Measurements on unstrained Al4SiC4 (hexagonal wurtzite-type Al4SiC4, P63mc) find a band gap of 2.5 eV (phase modulated spectroscopic ellipsometry). When α-Al4SiC4 (+1.5% uniaxial strain along [11-20]) is calculated with DFT-HSE06, the calculated band gap is 1.8 eV.
When AgBO2 [I-42d] is calculated with r2SCAN+rVV10 (remark: without LO-TO splitting), the highest zone-center phonon is 971 cm-1.
We ran DFT-HSE06 on Cd5HgS4Te2 [P1] and found that its calculated band gap is 1.1 eV.
We ran DFT-r2SCAN on orthorhombic Pt5Ag3 [No. 38] (on the lattice of Ag3Au5) and found that its density of states within about 0.2 eV of the Fermi level is 0.696 states/eV per atom.
We ran r2SCAN+rVV10 on ScAg2In4 [P4/mmm] and found that its volume is 22 Å³/atom.
When orthorhombic AlGa3PAs3 [No. 25] (-3% biaxial strain in the (001) plane) is calculated with optB86b-vdW, the energy relative to the unstrained cell is 15.47 meV/atom and the mean in-plane stress, positive in tension is -3.798 GPa.
We ran r2SCAN+D3(BJ)+SOC on 2H-VTe2 and found that its density of states within about 0.2 eV of the Fermi level is 0.175 states/eV per atom, its largest spin moment on one atom is 1.235 μB and its largest orbital moment on one atom, in size is 0.011 μB.
We ran DFT-r2SCAN on rhombohedral TaLaBa2O6 [No. 148] (-3% biaxial strain in the (0001) plane, other dimensions held) and found that its lowest optical phonon at the zone centre (negative if imaginary) is -62.67 cm⁻¹, its mean electronic relative permittivity is 4.357, its long-wavelength refractive index (mean over directions) is 2.087 and its birefringence (extraordinary less ordinary index) is -0.027.
We ran revTPSS on orthorhombic CuTiZr [No. 74] (remark: doubtful: it includes the strain energy of another functional's geometry) and found that its formation energy is 0.0 eV/atom.
When Ti2AgNiAl2 [P-6m2] is calculated with DFT-r2SCAN, the density is 5.790 g/cm³, the mean distance to the nearest neighbour is 2.552 Å, the lattice constant a is 4.350 Å, the lattice constant c is 5.534 Å and the mean distance from the Ag site to its 11 nearest neighbours is 2.770 Å.
When rhombohedral Ga3InBSb5 [No. 160] is calculated with DFT (LDA), the density of states within about 0.2 eV of the Fermi level is 0.071 states/eV per atom.
When tetragonal LaMg4 [No. 87] is calculated with DFT-PBEsol, the bulk modulus is 37 GPa.
When trigonal Mg2SrN2 [No. 164] is calculated with DFT-r2SCAN, the shear modulus (Hill average) is 78.72 GPa, the Young's modulus (Hill average) is 188.1 GPa, the elastic constant C11 is 203.9 GPa, the elastic constant C12 is 51.98 GPa and the elastic constant C13 is 52.89 GPa.
We ran DFT-HSE06 on tetragonal Hg3BeS4 [No. 121] (+1% biaxial strain in the (001) plane) (remark: without LO-TO splitting) and found that its highest zone-center phonon is 485 cm-1.
When tetragonal Al2PtNb [No. 123] is calculated with DFT-PBEsol, the lowest optical phonon at the zone centre (negative if imaginary) is 88.91 cm⁻¹.
When tetragonal Ga2Sr3S6 [No. 139] is calculated with SevenNet-0 (machine-learned potential), the lowest optical phonon at the zone centre (negative if imaginary) is 41.67 cm⁻¹.
When K2AgRhF6 [Fm-3m] is calculated with DFT-PBEsol, the static dielectric constant is 19.
We ran DFT-r2SCAN on tetragonal FeBa2O2F2 [No. 139] (remark: without LO-TO splitting) and found that its highest zone-center phonon is 397 cm-1.
When CdHg4S3Te2 [R3m] (on the lattice of MgHg4S3Te2) is calculated with DFT-PBEsol (remark: without LO-TO splitting), the highest zone-center phonon is 273 cm-1.
We ran r2SCAN+D3(BJ)-ATM on monoclinic As3PS6 [No. 4] (remark: doubtful) and found that its hole mass (harmonic mean over directions) is 1.232 m_e.
When Rb2LiAlF6 [P-3m1] is calculated with revTPSS, the calculated band gap is 7.3 eV.
We ran PET-OMat-S (machine-learned potential) on tetragonal ZnAu5Ca [No. 119] and found that its volume is 19 Å³/atom.
When rhombohedral CaNa2GeCl6 [No. 146] (-2.25% biaxial strain in the (0001) plane) is calculated with DFT-PBEsol, the energy relative to the unstrained cell is 2.968 meV/atom and the mean in-plane stress, positive in tension is -0.837 GPa.
We ran DFT-PBEsol on Sr2LaNbO6 [Fm-3m] and found that its lowest optical phonon at the zone centre (negative if imaginary) is -210.7 cm⁻¹, its mean electronic relative permittivity is 4.673, its long-wavelength refractive index (mean over directions) is 2.162 and its birefringence (extraordinary less ordinary index) is 0.000.
We ran HSE06+D3 on Al2S2ClBr [Cm] (+1.2% biaxial strain in the (010) plane) and found that its longest distance from Br to its first shell of neighbours is 2.242 Å and its strain normal to the (010) plane is -0.143 %.
We ran DFT-PBEsol on Cd4SO3 [P63mc] and found that its volume is 18 Å³/atom.
When Sr2Mn2OSe2F2 [I4/mmm] is calculated with HISS, the calculated band gap is 3.5 eV.
Experimentally, unstrained CdTe (F-43m) has a band gap of 1.5 eV (bulk). When zinc-blende CdTe (+3% shear strain between [001] and [110]) is calculated with MS-B86bl, the calculated band gap is 0.8 eV.
We ran DFT-PBEsol on tetragonal ZnCuAg2 [No. 99] (on the lattice of Ir2CuZn) (remark: doubtful) and found that its mean Fermi velocity is 10.65 10⁵ m/s.
We ran DFT-r2SCAN on NaYSeTe [I212121] (remark: doubtful: it relaxed to a cell whose proportions differ from the given one's by over 8%) and found that its lowest optical phonon at the zone centre (negative if imaginary) is 57.77 cm⁻¹, its mean electronic relative permittivity is 5.003 and its long-wavelength refractive index (mean over directions) is 2.237.
When rhombohedral TaNaO3 [No. 161] is calculated with DFT-r2SCAN, the highest zone-centre vibration of the computed cell is 953.7 cm⁻¹.
We ran DFT-PBEsol on rhombohedral RuBaAs2 [No. 166] and found that its formation energy is -0.6 eV/atom.